First-principles data

Bi2O2(SO3) [P1] by r2SCAN shifted to the HSE06 gap with spin–orbit coupling → principal refractive index at 589 nm (axis inclined 48° to c) 2.28, index of refraction at 589 nm along a principal axis tilted 32° from b 2.40, principal refractive index at 589 nm (axis inclined 42° to c) 2.51
CaCuLaZn [F-43m, cubic] by DFT-r2SCAN → B_0 48 GPa
C18H22Cl4N6O4Pt [P-1, triclinic] by r2SCAN+rVV10 shifted to the HSE06 gap → direct absorption onset at α = 1 μm⁻¹ 3.31 eV, calculated absorption onset relative to the band gap 0.06 eV, direct absorption onset at α = 10 μm⁻¹ 4.27 eV, α_dir(589 nm) 0.00 per μm, photovoltaic efficiency limit of a 0.5 μm film from direct optical transitions 1.6 %
YbNiGa4 [Cmcm] by DFT-r2SCAN → average Bader charge of Yb 1.36 e, average Bader charge of Ni -0.73 e, average Bader charge of Ga -0.16 e
CuScSe2SnTe [Cmcm, orthorhombic], 119Sn Mössbauer spectroscopy by DFT-r2SCAN → isomer shift at Sn nuclei (CaSnO3 or SnO2 standard) 3.84 mm/s, nuclear quadrupole splitting of Sn -0.37 mm/s, electric field gradient V_zz at Sn 4.41 ×10²¹ V/m², EFG asymmetry parameter η at the Sn site 0.20
stetindite (cerium(IV) silicate) by DFT-r2SCAN → B_0 168 GPa; vs experiment: bulk modulus 171 GPa (zircon, powder, 300 K, high-pressure synchrotron XRD)
Mg3Pd2Zn7 [R-3m] by DFT-r2SCAN → average Bader charge of Mg 1.55 e, average Bader charge of Pd -0.91 e, average Bader charge of Zn -0.40 e
C8H16BaN4O9S2 [P-1, triclinic] by r2SCAN with spin–orbit coupling → VB spin splitting 0.00 meV, valence-band spin-splitting strength α_v 0.00 eV Å, spin splitting of the conduction band 0.00 meV, conduction-band spin-splitting coefficient α 0.00 eV Å
LaCu4Ge2 [Cmmm] by DFT-r2SCAN → enthalpy of formation -0.35 eV per atom
CsNaO4Tc [I-4, tetragonal] by r2SCAN+rVV10 → net spin moment 0.00 Bohr magnetons per atom
Cu2CdSnTe3Se [Cm] by r2SCAN+rVV10 → DOS-weighted average of E − E_VBM over occupied Se 4p states -3.74 eV
Ba2GaS5Ti [Cmc21, orthorhombic] by r2SCAN+rVV10 → conduction-band density-of-states effective mass 0.97 m0, effective density of states for electrons at T = 300 K 2.4e+19 cm^-3, CB1–CB2 separation within the CBM spin channel 0.19 eV, hole effective mass 8.1 m0, density-of-states mass m_d* for holes 13 m0, 300 K effective density of valence-band states N_V 1.2e+21 cm^-3
AgBaCuS2 [Cmme, orthorhombic] by DFT-r2SCAN → elastic constant C11 67.6 GPa, elastic constant C12 28.4 GPa, elastic constant C13 40.1 GPa, elastic constant C22 118 GPa, elastic constant C23 57.6 GPa, elastic constant C33 85.2 GPa
IrV7 [I4/mmm, tetragonal] by DFT-r2SCAN → average volume per atom 13.2 Å³/atom
Ge3Ir4La2Mg [P-4m2, tetragonal] by DFT-r2SCAN → electric field gradient V_zz at La 5.28 ×10²¹ V/m², EFG asymmetry parameter η at the La site 0.95, modulus of the lanthanum nuclear quadrupole coupling e²Qq/h 26.3 MHz, highest zero-field quadrupole resonance frequency of the La nuclei 5.08 MHz, electric field gradient V_zz at Mg 0.10 ×10²¹ V/m², EFG asymmetry parameter η at the Mg site 0.00
monoclinic lithium boron nitride by DFT-r2SCAN → minimum boron–nitrogen bond distance d_min 1.33 Å, minimum lithium–nitrogen bond distance d_min 1.97 Å
ScZrIn2 [Pmmm] by DFT-r2SCAN → modulus of the zirconium nuclear quadrupole coupling e²Qq/h 21.7 MHz, highest zero-field quadrupole resonance frequency of the Zr nuclei 6.03 MHz, electric field gradient V_zz at In -14.2 ×10²¹ V/m², EFG asymmetry parameter η at the In site 0.03, modulus of the indium nuclear quadrupole coupling e²Qq/h 266 MHz, highest zero-field quadrupole resonance frequency of the In nuclei 44.3 MHz
AgGa2Y2 [C2/m, monoclinic] by DFT-r2SCAN → N_4d(E_F) of Y in states/(eV·Y atom) 0.67, N_4d(E_F) of Ag in states/(eV·Ag atom) 0.063, N_4s(E_F) of Ga in states/(eV·Ga atom) 0.012, N_4p(E_F) of Ga in states/(eV·Ga atom) 0.34
PScZr2 [Cmcm, orthorhombic] by DFT-r2SCAN → B_0 103 GPa
InPd3Ti [C2/c, monoclinic] by DFT-r2SCAN → plasma frequency 2.70 eV, rms Fermi velocity ⟨v_F²⟩^(1/2) 2.86 ×10⁵ m/s, resistivity–mean free path product (ρλ) 20.9 ×10⁻¹⁶ Ω m², smallest intraband plasma frequency 2.09 eV, ω_p,max 3.25 eV, resistivity scaling figure of merit ρλ for the best axis 15.7 ×10⁻¹⁶ Ω m²
LaY2Ni6 [P6/mmm] by DFT-r2SCAN → plasma frequency 2.95 eV, rms Fermi velocity ⟨v_F²⟩^(1/2) 4.07 ×10⁵ m/s, resistivity–mean free path product (ρλ) 26.1 ×10⁻¹⁶ Ω m², smallest intraband plasma frequency 2.88 eV, ω_p,max 2.98 eV, resistivity scaling figure of merit ρλ for the best axis 23.6 ×10⁻¹⁶ Ω m²
MgBr2 [P-3m1] by r2SCAN+rVV10 → electric field gradient V_zz at Mg 0.112 ×10²¹ V/m², EFG asymmetry parameter η at the Mg site 0.00, modulus of the magnesium nuclear quadrupole coupling e²Qq/h 0.539 MHz, highest zero-field quadrupole resonance frequency of the Mg nuclei 0.162 MHz, electric field gradient V_zz at Br -3.31 ×10²¹ V/m², EFG asymmetry parameter η at the Br site 0.00
SrRu2Al2B [P4/mmm] by DFT-r2SCAN → DOS at E_F 0.37 per eV per atom
gamma-brass Ir2Zn11 by DFT-r2SCAN → wavelength of the dip in reflectivity 520 nm, reflectance at the local minimum of the reflection spectrum 49 %
TiAu4 [Immm] by DFT-r2SCAN → N_3d(E_F) of Ti in states/(eV·Ti atom) 1.31, N_5d(E_F) of Au in states/(eV·Au atom) 0.077
PtRuScY [P4mm, tetragonal] by DFT-r2SCAN → N_4d(E_F) of Y in states/(eV·Y atom) 0.20, N_3d(E_F) of Sc in states/(eV·Sc atom) 0.23, N_4d(E_F) of Ru in states/(eV·Ru atom) 0.17, N_5d(E_F) of Pt in states/(eV·Pt atom) 0.090
Co2Hf2Pt [P4/mbm, tetragonal] by DFT-r2SCAN → plasma frequency 3.70 eV, rms Fermi velocity ⟨v_F²⟩^(1/2) 3.61 ×10⁵ m/s, resistivity–mean free path product (ρλ) 13.9 ×10⁻¹⁶ Ω m², smallest intraband plasma frequency 3.68 eV, ω_p,max 3.73 eV, resistivity scaling figure of merit ρλ for the best axis 13.3 ×10⁻¹⁶ Ω m²
Ac2FNTe [I-4m2, tetragonal] by r2SCAN+rVV10 → Te 5s PDOS per atom integrated over occupied states 1.6, DOS-weighted average of E − E_VBM over occupied Te 5s states -10.33 eV, Te 5p PDOS per atom integrated over occupied states 4.5, DOS-weighted average of E − E_VBM over occupied Te 5p states -1.99 eV, F 2p PDOS per atom integrated over occupied states 5.2, DOS-weighted average of E − E_VBM over occupied F 2p states -7.22 eV
La2AgAl7 [P-4m2] by DFT-r2SCAN → reflectivity at 450 nm 59 %, reflectivity at 550 nm 62 %, reflectivity at 633 nm 63 %, reflectivity at 650 nm 63 %
HfTiZn3 [Cmcm, orthorhombic] by DFT-r2SCAN → DOS at E_F 0.63 per eV per atom
Au2SbY [I4/mmm, tetragonal] by DFT-r2SCAN → B_0 95 GPa
ClPbSeTl [R3m, rhombohedral] by r2SCAN+rVV10 → average electron effective mass 0.44 m0